With hybrid DFT (HSE06), we obtain for MgAg2MnO4 [No. 10] (-1.5% isotropic strain within the (001) plane) a computed band-gap energy of 1.51 eV. Calculations on N (nitrogen) [No. 2] (uniaxial strain ∥ [010]: +1.5%) with r2SCANh yield a computed band-gap energy of 8.41 eV. Experimentally, N2 (Pa-3) has an optical gap of 8.5 eV (film, 6 K, VUV absorption). With SCAN0, we obtain for Ag2Bi2ZrO4Se2 [No. 139] a computed band-gap energy of 2.21 eV. With HSE06+D3, we obtain for Nb2O5 (niobium pentoxide) [No. 2] a computed band-gap energy of 4.21 eV. In experiments on Nb2O5 (U3O8 type), the band gap is 3.3 eV. Calculations on HfRhPb [Pnma] (+1.5% uniaxial strain along [100]) with DFT (PBEsol) yield a computed band-gap energy of 0.00 eV. With GW (G₀W₀@r2SCAN), we obtain for SrSO [No. 44] (with the lattice vectors of CaSO) a computed band-gap energy of 3.36 eV. Calculations on Cr3AgSe8 [No. 12] ((010)-layered antiferromagnetic order) with hybrid DFT (HSE06) yield a computed band-gap energy of 0.00 eV. Calculations on Hf2Ti4NiSb [No. 6] (biaxially strained by +1.6% in the (100) plane, cell otherwise fixed) with PBEsol+DMFT yield a computed band-gap energy of 0.00 eV. With r2SCAN+rVV10, we obtain for Ge2Sn2TeSSe2 [No. 8] a computed band-gap energy of 0.60 eV. With DD-r2SCANH, we obtain for ramsdellite titanium dioxide (+3% strain along [010], no Poisson relaxation) a computed band-gap energy of 4.40 eV. In the lab, unstrained TiO2 (phase not stated) shows a band gap of 3.2 eV (bulk). Calculations on AuPb [No. 11] (with the lattice vectors of AuSn) with WC (remark: doubtful: it relaxed to a cell whose proportions differ from the given one's by over 8%) yield a computed band-gap energy of 0.00 eV. With hybrid DFT (HSE06), we obtain for RbYIn2Br6 [No. 146] a computed band-gap energy of 4.12 eV. Calculations on Hf3Ga3Al2 [No. 47] with mBEEF yield a computed band-gap energy of 0.00 eV. Calculations on Ni (nickel) [No. 166] with hybrid DFT (HSE06) yield a computed band-gap energy of 0.00 eV. Experiment gives Ni (Fm-3m) a band gap of 0 eV (a metal, no gap). With hybrid DFT (HSE06), we obtain for chalcopyrite CuInS2 [I-42d] a computed band-gap energy of 1.21 eV. In experiments on CuInS2 (I-42d), the band gap is 1.57 eV. With DFT-LDA, we obtain for HgGaN3O6 [No. 146] a computed band-gap energy of 1.33 eV. With hybrid DFT (HSE06), we obtain for NaCuCdS2 [No. 156] (under an applied pressure of 1.5 GPa) a computed band-gap energy of 1.31 eV. Calculations on La4Y3AlO12 [No. 2] (+1.2% isotropic strain within the (100) plane) with GW (G₀W₀@HSE06) (remark: doubtful: the run may have ended in a false, metastable or unconverged electronic or spin state) yield a computed band-gap energy of 6.64 eV. Calculations on C14H4S12 [No. 2] (under an applied pressure of 4 GPa) with HSE06+D3 yield a computed band-gap energy of 1.61 eV. Calculations on RuCu3Ga5 [No. 119] (under an applied pressure of 10 GPa) with DFT (PBEsol) yield a computed band-gap energy of 0.00 eV. With hybrid DFT (HSE06), we obtain for In5P4As [R-3m] a computed band-gap energy of 0.00 eV. With DFT (PBEsol), we obtain for Mn4SnSb3 [No. 187] (magnetic ordering: UUD) a computed band-gap energy of 0.00 eV. Calculations on La2Pt8NiPd [No. 191] (biaxially strained by +2% in the (10-10) plane, cell otherwise fixed) with HSEsol yield a computed band-gap energy of 0.00 eV. Calculations on Sr2YInTe4 [No. 10] with hybrid DFT (HSE06) yield a computed band-gap energy of 0.34 eV.